Simulation summary

Compound  Symmetry  Case  Theory  Remark  Result  experiment
CuF₄Sb  Cmmm  at 2 GPa  DFT (PBEsol)  -  lattice constant a 6.881 Å; density 5.050 g/cm³; change in volume -2.832 %  -
Co₃PdSi₈  Cmmm  -  DFT-LDA  -  volume 12.9 Å³ per atom  -
AlBaHSi  P3m1  +1% biaxial strain in the (0001) plane  DFT (PBE)  -  lattice constant a 4.372 Å; lattice constant c 5.175 Å; density 3.749 g/cm³; mean distance to the nearest neighbour 2.162 Å; shortest distance from Si to its first shell of neighbours 2.556 Å; longest distance from Si to its first shell of neighbours 2.556 Å  unstrained AlBaHSi (P3m1): a = 4.309 Å (powder)
InN₂Y  P4/nmm  -  WC  -  electron effective mass 0.27 electron masses  -
ordered SrHf₀.₅Zr₀.₅O₃  I4/m  -0.8% biaxial strain in the (001) plane  DFT (r2SCAN)  -  volume 13.6 Å³ per atom  -
BP (boron phosphide)  Fm-3m  -  BLYP  -  density of states within about 0.2 eV of the Fermi level 0.379 states/eV per atom; mean Fermi velocity 10.98 10⁵ m/s  -
Al₆CoCu₄Ru  P2/m  at 3 GPa  PW91  -  calculated band gap 0.00 eV  -
HfSn3S8  R-3m  -0.5% uniaxial strain along [1-100]  PET-OMat-S+D3(BJ) (machine-learned potential)  -  volume 22.8 Å³ per atom  -
O₆SnSrTi₂  P4/mmm  -  DFT (PBE)  -  volume 12.3 Å³ per atom  -
HgZnSTe  P3m1  at 3 GPa  LAK  -  calculated band gap 0.00 eV  -
Au2Se3  Fdd2  -  LAK  doubtful: it includes the strain energy of another functional's geometry  formation energy -0.01 eV per atom  -
Ce₂O₆PbSn  R3  -  DFT (PBE)  doubtful  hole mass (harmonic mean over directions) 1.983 m_e  -